Calculated properties

Cd2SSe in P63mc by TASK => calculated energy gap 2.13 eV
V2SiMoC4 in P3m1, -1% biaxial strain parallel to (0001) by DFT (r2SCAN) => electronic density of states near the Fermi level (within about 0.2 eV) 0.471 states/eV per atom, strain energy 2.215 meV/atom, half-trace of the in-plane stress tensor (compression negative) -3.183 GPa
V2WB6 in R-3m by DFT (r2SCAN) => electronic density of states near the Fermi level (within about 0.2 eV) 0.425 states/eV per atom
Cu2AsTe in P-6m2 by AM05 => electronic density of states near the Fermi level (within about 0.2 eV) 0.472 states/eV per atom, mean magnitude of the group velocity on the Fermi surface 7.524 10⁵ m/s
AgLi2NaI4 in I-42m, uniaxial [110] strain of -4.5% by TPSSh => calculated Eg (direct) 4.022 eV
K3F2Br in Immm by DFT (r2SCAN) => maximum first-shell Br–neighbour separation r_max 3.474 Å
ZnSrO2 in R-3m, +2% biaxial strain parallel to (10-10) by PBEsol+U => volume 18.5 Å^3/atom [experimental value: unstrained ZnSrO2 (Pnma): volume 13.90 Å³/atom (diffraction)]
Co3N in P6322 by DFT (r2SCAN) => magnetic moment per atom 0.93 Bohr magnetons per atom
Cd2Mg4S3Se3 in P3m1 by DFT-PBEsol => lowest zone-center optical phonon frequency (negative if imaginary) 24.78 cm^-1
Hf2GeAs3 in P-4m2 by SCAN => volume 18.3 Å^3/atom
Pb2ZnZr in P4/mmm, pressurized to 1.5 GPa by MS-PBEl => calculated energy gap 0.00 eV
AlSe in Pnnm by DFT (r2SCAN) => volumetric mass density 3.297 g/cc, mean nearest-neighbor separation 2.432 Å, unit cell dimension a 5.907 Å, lattice parameter b 9.450 Å, lattice parameter c 3.823 Å, mean Al-site bond distance (CN = 4) 2.475 Å
C54 Al2Ru by DFT-PBEsol => bulk modulus 180 GPa
Bi2AuAgSr2 in Cm by DFT-PBEsol => electronic density of states near the Fermi level (within about 0.4 eV) 0.098 states/eV per atom, mixing energy relative to SrAuBi and SrAgBi in the P63mc structure 0.655 meV/atom
rhombohedral AlLaO3 in R-3c, shear strain of +0.75% between the [1-100] and [11-20] directions by r²SCAN0 (remark: doubtful: the cell may not be fully relaxed) => calculated energy gap 6.30 eV [experimental value: unstrained AlLaO3 (R-3c): band gap 5.6 eV (single crystal, optical measurement)]
scheelite-type YVO4 in I41/a by HSE12 => calculated Eg (direct) 4.917 eV [experimental value: YVO4 (zircon, I41/amd): band gap 3.8 eV (single crystal, optical absorption and reflectance)]
AlGaSb2 in P3m1 by GW (G0W0 from PBE) => calculated Eg (direct) 0.737 eV
NiCo2W in P4/mmm by PET-OMat-S (machine-learned potential) => bulk modulus 248 GPa
Zr3N2 in R-3c by GAM => volume 14.7 Å^3/atom
AlGaSrS4 in P4/nbm by mBEEF => hole effective mass (harmonic mean over directions) 0.989 m_e
BaCaH2O2At2 in Cm by r²SCAN+D3(BJ) => mean clamped-ion dielectric constant 3.598, direction-averaged n(0) 1.897
Sb2O3 in Fdd2 by MVS => calculated energy gap 3.49 eV [experimental value: Sb2O3 (senarmontite, Fd-3m): band gap 4.2 eV]
InGa4Al3As8 in R3m by DFT (r2SCAN) (remark: without LO-TO splitting) => top zone-centre optical mode 382 cm^-1
Sn4Si3Ge3 in Cm by r²SCAN+rVV10 => volume 26.0 Å^3/atom